Calculations on WO3 [I4mm] with r2SCAN+rVV10 yield an average volume per atom of 15.9 Å3/atom. In experiments on WO3 (P21/c), the volume is 13.22 Å³/atom (diffraction). With r2SCAN, we obtain for the thorium carbide Th6C [C2/m, monoclinic] an average volume per atom of 29.3 Å3/atom. Calculations on GaHf2AsTe2 [P-4m2, tetragonal] with r2SCAN+rVV10 yield an average volume per atom of 21.2 Å3/atom. Calculations on Hg2SCN [P-1, triclinic] with r2SCAN+D4 yield an average volume per atom of 21.8 Å3/atom. With optB86b-vdW, we obtain for the potassium thallium chloride K3TlCl4 [Pm-3m, cubic] an average volume per atom of 31.1 Å3/atom. Calculations on the Mg-Pd-Hg compound Mg3Pd2Hg [P4/mmm, tetragonal] with r2SCAN yield an average volume per atom of 17.2 Å3/atom. With r2SCAN, we obtain for the Sr-Au-Al compound SrAu2Al2 [I4/mmm, tetragonal] an average volume per atom of 21.5 Å3/atom. With PBE, we obtain for the cerium rhodium silicide CeRh6Si4 [P-6m2, hexagonal] an average volume per atom of 14.8 Å3/atom.